Calculated properties

Task: estimate the GGA-PBEsol result for a 2D form of SnPt<sub>2</sub>S<sub>2</sub>TeSe<sub>3</sub>.
Answer: alloy formation energy referenced to the corresponding SnPt<sub>2</sub>S<sub>2</sub>Se<sub>4</sub> and SnPt<sub>2</sub>S<sub>2</sub>Te<sub>4</sub> sheets 6.062 meV atom⁻¹

Task: estimate the DFT-LDA result for the (110) CuSn<sub>4</sub> surface in No. 68 (8.3 Å film) (remark: doubtful: it includes the strain energy of another functional's geometry).
Answer: surface energy 0.58 J m-2

Q: What does GGA-PBE give for CsTiBr<sub>3</sub> in No. 194?
A: The net magnetization is 0.28 Bohr magnetons per atom.

Q: What does GGA-PBE give for the (001) surface of ReCoP in Pnma (10.1 Å film)?
A: The vacuum work function is 4.52 eV.

Q: What does DFT-LDA give for a neutral Al vacancy (next to 1 As and 3 P) in In2Al3P2As3 in Cm (30-atom cell)?
A: The maximum spin magnetic moment on a single atom is 0.123 μB.

Q: What does GGA-PBEsol give for ordered Na<sub>0.5</sub>Li<sub>0.5</sub>Ba<sub>2.5</sub>Ca<sub>0.5</sub>N in No. 38?
A: The formation enthalpy is -0.33 eV per atom.

Task: estimate the AM05 result for the (010) ordered Al<sub>0.5</sub>Ga<sub>0.5</sub>As surface in No. 8 (7.9 Å film).
Answer: calculated band gap 1.65 eV

Task: estimate the GGA-PBEsol result for the (0001) hcp elemental cadmium surface (15.9 Å film).
Answer: vacuum work function 3.70 eV
In experiments on Cd (P63/mmc), the work function is 4.1 eV (average value).

Task: estimate the GGA-PBE result for the (11-20) ordered NiAs<sub>0.5</sub>Sb<sub>0.5</sub> surface in No. 187 (9.4 Å film).
Answer: average DOS within approximately ±0.2 eV of the Fermi level 0.630 states/eV per atom

Q: What does r²SCAN give for Al2Cd in I4/mmm?
A: The average DOS within approximately ±0.4 eV of the Fermi level is 0.390 states/eV per atom.

Q: What does r²SCAN give for the (0001) W<sub>3</sub>Re surface in No. 166 (3.6 Å film)?
A: The average DOS within approximately ±0.2 eV of the Fermi level is 1.173 states/eV per atom.

Q: What does B3LYP give for O3-sodium cobalt oxide?
A: The calculated width of the largest electronic gap close to E<sub>F</sub> is 4.167 eV and the calculated occupied-unoccupied gap is 4.167 eV.

Q: What does PW91 give for a neutral Si-on-C antisite (site 5 of 6) in SnSi5C6 in P3m1 (48-atom cell, from the pure elements) (remark: doubtful: it includes the strain energy of another functional's geometry)?
A: The defect formation enthalpy ΔH<sub>f</sub> is 4.32 eV.

Q: What does PET-OMAD-S (machine-learned potential) give for KYS<sub>2</sub> in No. 166?
A: The average volume per atom is 25.0 Å3/atom.
Experiment gives KYS2 (R-3m) a volume of 25.54 Å³/atom (293 K, diffraction).

Q: What does SevenNet-0 (machine-learned potential) give for a 2D form of ScGe<sub>2</sub>SbS<sub>5</sub> in No. 156 (1 layer) (remark: doubtful: it includes the strain energy of another functional's geometry)?
A: The formation enthalpy is -0.63 eV per atom.

Q: What does GGA-PBEsol give for the (11-20) Cd<sub>2</sub>HgSeTe<sub>2</sub> surface in No. 156 (4.5 Å film)?
A: The average nearest-neighbour interatomic distance is 2.662 angstrom, the slab thickness d between the centres of the outermost atoms is 2.947 angstrom and the shortest interatomic distance is 2.567 angstrom.